{"compound": "CaTe", "space_group": "P6₃/mmc", "method": "HSE06@PBE", "calculated minimum direct band gap [eV]": 3.139}
{"compound": "fluorite CdF₂", "method": "LDA", "calculated minimum direct band gap [eV]": 3.354, "lab value": "smallest direct gap = 8.7 eV"}
{"compound": "HfSiC₂", "space_group": "P6₃mc", "system": "on the lattice of TiSiC2", "method": "PBE", "calculated minimum direct band gap [eV]": 0.985}
{"compound": "α-quartz GeO2", "space_group": "P3221", "method": "HSEsol", "calculated minimum direct band gap [eV]": 5.274, "lab value": "band gap = 6.6 eV (hexagonal, quartz type)"}
{"compound": "CdIn₂Se₄", "space_group": "Aem2", "system": "on the lattice of ZnIn2Se4", "method": "PBEsol", "calculated minimum direct band gap [eV]": 0.557, "lab value": "unstrained CdIn2Se4 (P-42m): smallest direct gap = 1.72 eV (photocurrent spectral response in a photoelectrochemical cell)"}
{"compound": "CdTiP₂", "space_group": "R3m", "method": "PW91", "calculated minimum direct band gap [eV]": 1.056}
{"compound": "CdZnO2", "space_group": "P3m1", "system": "+0.75% biaxial strain in the (0001) plane", "method": "HSE06", "calculated minimum direct band gap [eV]": 1.466}
{"compound": "Cu₂GaAlSe₄", "space_group": "I4̄", "system": "-1.5% uniaxial strain along [001]", "method": "rSCAN", "calculated minimum direct band gap [eV]": 0.773}
{"compound": "PbSi₅C₆", "space_group": "P3m1", "system": "+1.6% biaxial strain in the (10-10) plane, other dimensions held", "method": "PBEsol", "remark": "doubtful: the gap is so narrow that the bands may be crossed or inverted", "calculated minimum direct band gap [eV]": 0.770}
{"compound": "BiAlO₃", "space_group": "I4/mcm", "method": "PBE0@PBE", "calculated minimum direct band gap [eV]": 3.383}
{"compound": "HfZrGe₂O₈", "space_group": "I4̄", "system": "+2% biaxial strain in the (001) plane, other dimensions held", "method": "PBE", "calculated minimum direct band gap [eV]": 3.669}
{"compound": "Ge₂N₂O", "space_group": "Cmc2₁", "method": "PBE", "calculated minimum direct band gap [eV]": 2.954}